Simulation summary

paraguanajuatite (Bi2Se3), two-dimensional (2D) nanosheet, thickness of 3 layers by HSE06@PBE => calculated energy band gap 0.89 eV [observed: Bi2Se3 (tetradymite-type, 6 quintuple layers, R-3m): optical gap = 0.5 eV (few layers, film, 6 layers, optical absorption)]
2H beta-GaSe, two-dimensional (2D) nanosheet, thickness of 2 layers by HSE06@PBE => ionization energy 5.88 eV [observed: GaSe (phase not stated): ionisation energy = 5.4 eV]
WMo2 in #69, (010) facet, slab thickness = 11.1 Å by DFT (PBEsol) => average nearest-neighbor distance 2.656 Å, height difference between the highest and lowest nuclei in the film 8.732 Å, minimum nearest-neighbour distance 2.638 Å
In4NP2Sb in #115, germanium-on-phosphorus substitution (Ge_P), site fraction 1/8 by DFT (PBE) => substitutional energy 0.85 eV
Ti2ZnSi in #47 by PET-MAD-S 1.6 (machine-learned potential) => average volume per atom 14.8 Å^3/atom
orthorhombic NiGe in Pnma, (100) surface, 10.7 Å film by DFT (PBE) => work function φ 4.43 eV
ordered Sb2Se1.5Te1.5 in #1, neutral interstitial oxygen (O_i), pure-element reservoirs, 30-atom supercell by SevenNet-l3i5 (machine-learned potential) => energy of formation -0.97 eV
alpha-cristobalite-like CO2, (001) facet, slab thickness = 4.2 Å by r2SCAN+D3(BJ) => calculated energy band gap 5.95 eV
TiOBr in Pmmn, sheet, 2 layers by rev-vdW-DF2 => average DOS within approximately ±0.2 eV of the Fermi level 0.531 states/eV per atom
SbBN2 in #164, neutral nitrogen vacancy (V_N) (next to 3 B), 32-atom supercell by rev-vdW-DF2 => average nearest-neighbor outward relaxation at the defect site 0.213 Å, largest displacement of a host atom 0.222 Å
Sb4SeTe5 in C2/m, (010) surface, 6.3 Å film by DFT (PBEsol) => specific surface energy 0.51 J m⁻²
ordered Mg0.4Zn0.6O in #8, silver-on-zinc substitution (Ag_Zn) (site 3 of 3), site fraction 1/9 by mBJ => net μ_spin per cell 1 Bohr magnetons, maximum site-projected spin moment 0.369 Bohr magnetons
Li4SrSe2Br2 in #123, antimony-on-selenium substitution (Sb_Se), site fraction 1/8 by DFT-LDA => net μ_spin per cell 1 Bohr magnetons, maximum site-projected spin moment 0.641 Bohr magnetons
FeSn2 in #140 by PET-OMat-S (machine-learned potential) (remark: not the ground state) => average volume per atom 19.2 Å^3/atom [observed: volume = 18.92 Å³/atom (295 K, diffraction)]
rocksalt LiCl, (001) facet, slab thickness = 7.7 Å by DFT (PBEsol) => average nearest-neighbor distance 2.490 Å, height difference between the highest and lowest nuclei in the film 5.181 Å
ordered W0.5Mo0.5S0.5Te1.5 in #156, iodine-on-sulfur substitution (I_S), site fraction 1/4 by rev-vdW-DF2 => length of lattice vector a 3.474 Å, cell parameter along the c axis 13.89 Å, average distance from the dopant site to its 3 nearest neighbors 2.787 Å, lattice volume change on a per-atom basis 3.992 %